Simulation summary

| crystal | symmetry | system | theory | remark | result | measured |
|---|---|---|---|---|---|---|
| Ca5Pd2 | C2/c | (001) surface, 11.3 Å film | r2SCAN | - | average nearest-neighbor distance 2.894 Å; film thickness (nucleus to nucleus) 10.08 Å; closest atom–atom distance 2.736 Å | - |
| A15 NiV3 | - | - | mBEEF | - | average DOS within approximately ±0.4 eV of the Fermi level 1.283 states/eV per atom | - |
| Cd4MgSe2Te3 | R3m | - | HSE06 | - | lattice parameter along the a axis 4.508 Å; cell parameter along the c axis 55.21 Å; mass per unit volume 5.202 g cm⁻³; average nearest-neighbor distance 2.732 Å; closest atom–atom distance 2.658 Å | - |
| Cu3Ti-type Cu3Sn | - | - | HSEsol | - | theoretical VBM–CBM gap 0.0 eV | Cu3Sn (Cmcm): band gap = 0 eV (metallic, no gap) |
| Al5AuRu4 | P4/mmm | - | PET-OMat-S (machine-learned potential) | - | E_form -0.6 eV/atom | - |
| Ag4Al5 | P-1 | (100) surface, 8.1 Å film | HSE06 | - | workfunction 4.1 eV | - |
| BaCoS2O8 | R-3 | neutral Co vacancy, 48-atom cell, from the pure elements | r2SCAN+rVV10 | - | defect formation energy 4.7 eV | - |
| Br3ClPdTl2 | Amm2 | neutral V_Tl, supercell of 28 atoms | HSE06 | - | theoretical largest spacing between adjacent energy levels near the Fermi level 1.809 eV; theoretical energy gap between occupied and unoccupied states 0.000 eV | - |
| Cl6HgRbTl | P312 | - | HISS | - | theoretical VBM–CBM gap 3.8 eV | - |
| Pb4S3Se | P2_1/m | - | HSE06 | - | E_form -0.6 eV/atom | - |
| Ti4InGeC2 | P-6m2 | (11-20) surface, 6.2 Å film | N12 | - | workfunction 3.0 eV | - |
| (100) GeSY surface | P4/nmm | slab thickness = 11.2 Å | r2SCAN | - | workfunction 4.3 eV | - |
| Sr2TeBr2 | P-3m1 | (11-20) surface, 7.1 Å film | WC | - | E_vac − E_CBM 2.2 eV | - |
| F3Sn | Fm-3m | - | HISS | - | theoretical largest spacing between adjacent energy levels near the Fermi level 4.971 eV; theoretical energy gap between occupied and unoccupied states 4.971 eV | - |
| LaO2Y | R-3m | - | MACE-MPA-0 (machine-learned potential) | - | E_form -3.0 eV/atom | - |
| (010) IrSi2Y2 surface | C2/m | slab thickness = 8.3 Å | r2SCAN+SOC | - | workfunction 3.9 eV | - |
| ZrMn6AlIn5 | P-6m2 | - | PET-OMat-S (machine-learned potential) | - | elastic stiffness c44 30.54 GPa; ω_max(Γ) of the simulation cell 318.4 cm^-1; ν (Hill average) 0.256; longitudinal sound speed in the polycrystalline material 4.061 km/s; shear sound speed (polycrystalline) 2.325 km/s; elastic-constant Debye temperature TD 297.1 K | - |
| Al3As6BGa2 | Cm | neutral V_B, 72-atom cell, chemical potentials of the pure elements | HSE06 | doubtful: it includes the strain energy of another functional's geometry | defect formation energy 1.8 eV | - |
| (010) HfSr2Te4 surface | Pbam | slab thickness = 13.1 Å | HSE12s | - | theoretical direct band gap 1.401 eV | - |
| Ti5Ru6As | - | (001) film, about 13 Å thick (on the ordered crystal's own axes), with V for the outermost Ti | PBEsol+DMFT | - | maximum long-time d-shell magnetic moment in the paramagnetic phase 0.914 μB; largest instantaneous d-shell magnetic moment 2.099 μB; ratio of the quasiparticle effective mass to the band mass 1.550 | - |
| (100) Al2Cu4Zr3 surface | C2/m | slab thickness = 8.7 Å | r2SCAN | - | average nearest-neighbor distance 2.531 Å; film thickness (nucleus to nucleus) 6.939 Å; closest atom–atom distance 2.437 Å | - |
| BCaNPd | P4/nmm | O_N, 1/8 substitution | vdW-DF-cx | - | theoretical energy gap between occupied and unoccupied states 0.000 eV | - |
| Hf2S7Se3Zr3 | Cm | free-standing 2D crystal, 2 monolayers | HSE06+D3 | - | cleavage energy 0.2 J/m² | - |
| LaIrZn | P-6m2 | - | LDA | - | average DOS within approximately ±0.2 eV of the Fermi level 0.469 states/eV per atom; average band velocity magnitude at EF 4.118 10⁵ m/s | - |
| Ta2WAl | P4/mmm | neutral Ta-on-W antisite, 32-atom cell | r2SCAN+SOC | - | average DOS within approximately ±0.4 eV of the Fermi level 0.527 states/eV per atom | - |
| Al5CdFe | Ama2 | - | r2SCAN | - | average DOS within approximately ±0.4 eV of the Fermi level 0.317 states/eV per atom; mixing energy relative to FeAl6 and FeCd6 in the Cmcm structure 83.99 meV/atom | - |
| (11-20) NaS2Sc surface | R-3m | slab thickness = 5.6 Å | r2SCAN+rVV10 | - | E_vac − E_CBM 3.3 eV | - |
| (111) Ir3Mn surface | Pm-3m | slab thickness = 8.7 Å | vdW-DF-cx | - | workfunction 5.0 eV | - |
| GaPt6Y | P4/mmm | Cu_Pt (next to 2 Ga, 8 Pt and 2 Y), 1/24 substitution | PET-OMat-S (machine-learned potential) | - | substitution energy 0.3 eV | - |
| (001) AsRuTe surface | P2_1/c | slab thickness = 8.8 Å | PBEsol | - | E_surf 1.2 J/m² | - |
| Cl3MoN | P-1 | neutral V_Mo (site 2 of 2), 40-atom cell, chemical potentials of the pure elements | r2SCAN+rVV10 | - | defect formation energy 7.6 eV | - |
| CoIr3 | P-6m2 | Al_Co, 1/9 substitution | MACE-MPA-0 (machine-learned potential) | - | substitution energy -1.8 eV | - |